Calculated properties

hexagonal MnSe (No. 194), -0.5% [0001] uniaxial strain by PET-OMat-S (machine-learned potential) (remark: without LO-TO splitting) => highest Γ-point phonon frequency 188 cm-1
monoclinic BaBiO3 (No. 12), under biaxial strain of +1.5% in the (001) plane by r²SCAN => computed minimum direct band gap 1.238 eV
monoclinic AgH4AsO4 (No. 10) by HSE06@PBE => computed minimum direct band gap 3.087 eV
cubic Te (No. 221), initial space group C2/m by LDA => V/N 30.8 Å^3/atom [experiment: Te (P3121): volume 34.00 Å³/atom (diffraction)]
trigonal HfZrTiN3 (No. 156) by PET-MAD-S 1.6 (machine-learned potential) => bulk modulus K 221 GPa
tetragonal Mg2PdAg (No. 123), +3.6% (110) biaxial strain, out-of-plane dimension fixed by PBE => average nearest-neighbor distance ⟨d_NN⟩ 2.822 Å, distance from magnesium to the closest atom in its first coordination shell 2.782 Å, distance from Mg to its farthest first-shell neighbor 3.713 Å
tetragonal Li2CrFeO4 (No. 119) by PBEsol => electronic DOS in a window of about ±0.2 eV centered on the Fermi energy 0.596 states/eV per atom, spin polarisation near the Fermi level -14.41 %, largest local magnetic moment (spin contribution) 3.588 Bohr magnetons
tetragonal Ca2MnVO6 (No. 123) by PBEsol => formation energy per atom -2.60 eV/atom